Simulation summary

| Compound | Space group | Case | Method | Result | measured |
|---|---|---|---|---|---|
| CuMnSb | I-4m2 | - | LDA | density of states within about 0.4 eV of the Fermi level 0.566 states/eV per atom; largest spin moment on one atom 3.664 μB | CuMnSb (F-43m): ordered moment = 3.8 μB (single crystal, for Mn, single-crystal neutron diffraction at low temperature) |
| WMoSi4 | Cmmm | - | revPBE | density of states within about 0.4 eV of the Fermi level 0.129 states/eV per atom | - |
| AlB3P2Sb2 | Cmm2 | neutral vacancy on the P sublattice, 32-atom cell | r²SCAN+D4 | density of states within about 0.4 eV of the Fermi level 0.132 states/eV per atom | - |
| cubic Laves phase lanthanum dialuminide | Fd-3m | - | PBEsol | density of states within about 0.4 eV of the Fermi level 0.590 states/eV per atom | - |
| ordered TiGa0.25Al0.75 | Pmmm | Ti-site Nb, 1 in 16 | r2SCAN | density of states within about 0.4 eV of the Fermi level 0.726 states/eV per atom | - |
| ordered Sn0.25Ge0.75 | P-4m2 | neutral vacancy on the Sn sublattice, 32-atom cell | PBEsol | density of states within about 0.4 eV of the Fermi level 0.244 states/eV per atom | - |
| Ti2CdPb | Pmmm | Cd-site Mg, 1 in 8 | PBE | density of states within about 0.4 eV of the Fermi level 0.933 states/eV per atom | - |
| HfTa2C3 | P-3m1 | neutral Ta on the Hf site, 48-atom cell | MS2 | density of states within about 0.4 eV of the Fermi level 0.261 states/eV per atom | - |
| NbSiC2 | P63mc | - | PBE | density of states within about 0.4 eV of the Fermi level 0.380 states/eV per atom | - |
| beta-Sn | I41/amd | (001) surface, 6.5 Å film | PBE | density of states within about 0.4 eV of the Fermi level 0.548 states/eV per atom | - |
| Hf3Rh3Si2Ge | P3 | - | PBEsol | density of states within about 0.4 eV of the Fermi level 0.570 states/eV per atom | - |
| rocksalt hafnium(IV) carbide | - | C-site Si, 1 in 27 | PBEsol | density of states within about 0.4 eV of the Fermi level 0.152 states/eV per atom | - |
| HfZrTiN3 | C2 | - | LAK | density of states within about 0.4 eV of the Fermi level 0.380 states/eV per atom | - |
| D03 Mg3La | - | - | PBE | density of states within about 0.4 eV of the Fermi level 0.503 states/eV per atom | - |
| ordered Zr0.5Hf0.5Cl3 | P-31m | - | rVV10 | density of states within about 0.4 eV of the Fermi level 0.303 states/eV per atom | - |
| PdInSn | P3m1 | neutral vacancy on the Sn sublattice, 27-atom cell | PBE | density of states within about 0.4 eV of the Fermi level 0.467 states/eV per atom | - |